With DFT (PBEsol), we obtain for tetragonal SrTiO3 (#99) (under 6 GPa pressure) a V/N of 11.5 Å^3/atom. In experiments on SrTiO3 (Pm-3m) at ambient pressure, the volume is 11.91 Å³/atom (diffraction).
Calculations on monoclinic WTi3O8 (#10) (under 5 GPa pressure) with TPSS yield a density of states within about 0.4 eV of the Fermi energy of 0.382 states/eV per atom.